Task: estimate the GGA-PBEsol result for AlIrRuTi [F-43m, no. 216] (remark: without LO-TO splitting).
Answer: highest-frequency Γ mode without LO–TO splitting 331 cm^-1

Q: What does Stillinger-Weber (force field) give for Hg5Se4Te [R3m] (+2.4% uniaxial strain along [0001]) (remark: without LO-TO splitting)?
A: The highest-frequency Γ mode without LO–TO splitting is 211 cm^-1.

Task: estimate the PET-OMAD-S (machine-learned potential) result for Al2Ga3N4P [R3m, no. 160] (+0.5% (10-10) biaxial strain) (remark: without LO-TO splitting).
Answer: highest-frequency Γ mode without LO–TO splitting 733 cm^-1

Q: What does GGA-PBEsol give for Cl6LiNa2Tl [Fm-3m, no. 225] (remark: without LO-TO splitting)?
A: The highest-frequency Γ mode without LO–TO splitting is 294 cm^-1.

Q: What does HSE06 give for PbSe3TeZn3 [Pm, no. 6] (remark: without LO-TO splitting)?
A: The highest-frequency Γ mode without LO–TO splitting is 218 cm^-1.

Q: What does r²SCAN give for AgCuTl2S4 [I-4] (remark: without LO-TO splitting)?
A: The highest-frequency Γ mode without LO–TO splitting is 279 cm^-1.

Q: What does PET-OMAD-S (machine-learned potential) give for AlMoZn2 [P4/mmm, no. 123] (remark: without LO-TO splitting)?
A: The highest-frequency Γ mode without LO–TO splitting is 337 cm^-1.

Task: estimate the r2SCAN+D3(BJ) result for MoS3TaTe [P3m1, no. 156] (+1% (0001) biaxial strain) (remark: without LO-TO splitting).
Answer: highest-frequency Γ mode without LO–TO splitting 438 cm^-1

Task: estimate the PET-MAD-S 1.6 (machine-learned potential) result for I5In2Rb3 [C2/m, no. 12] (remark: without LO-TO splitting).
Answer: highest-frequency Γ mode without LO–TO splitting 87 cm^-1

Q: What does r²SCAN give for AlBrCuGaS3 [Cm, no. 8] (+1.5% shear, axes [001] and [010]) (remark: without LO-TO splitting)?
A: The highest-frequency Γ mode without LO–TO splitting is 456 cm^-1.

Q: What does r²SCAN give for C49 TiSi2 [Cmcm] (remark: without LO-TO splitting)?
A: The highest-frequency Γ mode without LO–TO splitting is 474 cm^-1.

Q: What does vdW-DF-cx give for SnSe2 [R-3m] (remark: without LO-TO splitting)?
A: The highest-frequency Γ mode without LO–TO splitting is 244 cm^-1.

Q: What does r2SCAN+D3(BJ) give for Br5CsMgRb2 [Immm, no. 71] (-0.75% (100) biaxial strain) (remark: without LO-TO splitting)?
A: The highest-frequency Γ mode without LO–TO splitting is 237 cm^-1.

Q: What does r²SCAN give for Ag2Cl6NaSc [R3, no. 146] (remark: without LO-TO splitting)?
A: The highest-frequency Γ mode without LO–TO splitting is 284 cm^-1.

Task: estimate the PET-MAD-S 1.6+D3(BJ) (machine-learned potential) result for Hg6MgTe7 [R3m, no. 160] (-0.8% [0001] uniaxial strain) (remark: without LO-TO splitting).
Answer: highest-frequency Γ mode without LO–TO splitting 269 cm^-1

Q: What does r²SCAN give for SZn [P3m1, no. 156] (+5.4% shear, axes [0001] and [1-100]) (remark: without LO-TO splitting)?
A: The highest-frequency Γ mode without LO–TO splitting is 341 cm^-1.
As measured, unstrained SZn (F-43m) has a highest zone-centre phonon of 276.9 cm⁻¹ (inelastic neutron scattering at room temperature).

Q: What does r²SCAN give for Fe2C [I4/mcm] (on the lattice of Fe2B) (remark: without LO-TO splitting)?
A: The highest-frequency Γ mode without LO–TO splitting is 450 cm^-1.

Task: estimate the r²SCAN result for As2CaCr2 [P-3m1, no. 164] (remark: not the ground state; without LO-TO splitting).
Answer: highest-frequency Γ mode without LO–TO splitting 224 cm^-1

Task: estimate the SOGGA result for hcp Cd [P63/mmc] (at 6 GPa) (remark: doubtful: the k-mesh, or the interpolation on it, may be too coarse; without LO-TO splitting).
Answer: highest-frequency Γ mode without LO–TO splitting 164 cm^-1

Q: What does MACE-MPA-0 (machine-learned potential) give for CuFe2Pd4Pt [Cmmm, no. 65] (at a pressure of 12 GPa) (remark: without LO-TO splitting)?
A: The highest-frequency Γ mode without LO–TO splitting is 267 cm^-1.

Q: What does HSE06 give for ZrSn2O6 [P-31m] (remark: without LO-TO splitting)?
A: The highest-frequency Γ mode without LO–TO splitting is 727 cm^-1.

Task: estimate the GGA-PBEsol result for TiNb2CN2 [I4mm] (remark: without LO-TO splitting).
Answer: highest-frequency Γ mode without LO–TO splitting 642 cm^-1

Task: estimate the SevenNet-l3i5 (machine-learned potential) result for BaEu4Y [P4/mmm] (remark: without LO-TO splitting).
Answer: highest-frequency Γ mode without LO–TO splitting 100 cm^-1

Q: What does GGA-PBEsol give for ScTiNbAu [P4mm] (remark: without LO-TO splitting)?
A: The highest-frequency Γ mode without LO–TO splitting is 260 cm^-1.

Q: What does GGA-PBEsol give for BaMgO2 [P4/nmm, no. 129] (remark: without LO-TO splitting)?
A: The highest-frequency Γ mode without LO–TO splitting is 543 cm^-1.

Q: What does r²SCAN give for HgMgS4Zn2 [I-42m, no. 121] (remark: without LO-TO splitting)?
A: The highest-frequency Γ mode without LO–TO splitting is 375 cm^-1.

Q: What does r²SCAN give for CaF6Ti [Fm-3m, no. 225] (+2% [110] uniaxial strain) (remark: without LO-TO splitting)?
A: The highest-frequency Γ mode without LO–TO splitting is 652 cm^-1.

Task: estimate the PET-MAD-S 1.6 (machine-learned potential) result for CuGaMo2 [Pmmm, no. 47] (remark: without LO-TO splitting).
Answer: highest-frequency Γ mode without LO–TO splitting 228 cm^-1

Q: What does r2SCAN+D3(BJ) give for Se2Te [C2, no. 5] (uniaxial ε_[010] = -3%, ε⊥ = 0) (remark: without LO-TO splitting)?
A: The highest-frequency Γ mode without LO–TO splitting is 200 cm^-1.

Q: What does GGA-PBEsol give for SrNi2In3 [P6/mmm] (remark: without LO-TO splitting)?
A: The highest-frequency Γ mode without LO–TO splitting is 226 cm^-1.

Task: estimate the GGA-PBEsol result for BaRu2Sn [R-3m, no. 166] (remark: without LO-TO splitting).
Answer: highest-frequency Γ mode without LO–TO splitting 242 cm^-1

Q: What does r²SCAN give for CdGeRb2Se4 [I-42m, no. 121] (remark: without LO-TO splitting)?
A: The highest-frequency Γ mode without LO–TO splitting is 271 cm^-1.